{"compound": "CoAg₂Cu", "space_group": "No. 25", "method": "DFT-PBE", "density of states within about 0.2 eV of the Fermi level [states/eV per atom]": 0.934, "spin polarisation near the Fermi level [%]": -67.56, "largest spin moment on one atom [μB]": 1.631}
{"compound": "L10 FePt", "space_group": "P4/mmm", "method": "DFT (r2SCAN)", "density of states within about 0.2 eV of the Fermi level [states/eV per atom]": 0.562, "mean Fermi velocity [10⁵ m/s]": 5.873, "spin polarisation near the Fermi level [%]": -49.79, "largest spin moment on one atom [μB]": 3.169, "measured": "ordered moment 2.8 μB (for Fe, by neutron diffraction, on a bulk sample)"}
{"compound": "FeCo₄", "space_group": "No. 12", "system": "+2% uniaxial strain along [100]", "method": "DFT-PBEsol", "density of states within about 0.2 eV of the Fermi level [states/eV per atom]": 1.024, "spin polarisation near the Fermi level [%]": -67.32, "largest spin moment on one atom [μB]": 2.490, "energy relative to the unstrained cell [meV/atom]": 4.265, "uniaxial stress, positive in tension [GPa]": 6.399}
{"compound": "TiWAl₂", "space_group": "No. 47", "system": "+2.25% shear strain between [001] and [010]", "method": "rev-vdW-DF2", "density of states within about 0.2 eV of the Fermi level [states/eV per atom]": 0.526, "mean Fermi velocity [10⁵ m/s]": 4.150}
{"compound": "CoPd", "space_group": "No. 65", "system": "+2% uniaxial strain along [001]", "method": "DFT-PBEsol", "density of states within about 0.2 eV of the Fermi level [states/eV per atom]": 0.999, "spin polarisation near the Fermi level [%]": -74.03, "largest spin moment on one atom [μB]": 1.895, "energy relative to the unstrained cell [meV/atom]": 2.196, "uniaxial stress, positive in tension [GPa]": 2.787, "measured": "unstrained Co0.5Pd0.5 (alloy, Fm-3m): ordered moment 1.97 μB (for Co, magnetic diffuse neutron scattering)"}
{"compound": "MoAlB MAB phase", "space_group": "No. 63", "system": "at 15 GPa", "method": "SCAN", "density of states within about 0.2 eV of the Fermi level [states/eV per atom]": 0.201}
{"compound": "EuGe2-type CaSi2", "space_group": "P-3m1", "method": "DFT-PBE", "density of states within about 0.2 eV of the Fermi level [states/eV per atom]": 0.181}
{"compound": "Zn₃Pt₃Si₂", "space_group": "No. 47", "system": "at 4 GPa", "method": "WC", "density of states within about 0.2 eV of the Fermi level [states/eV per atom]": 0.287}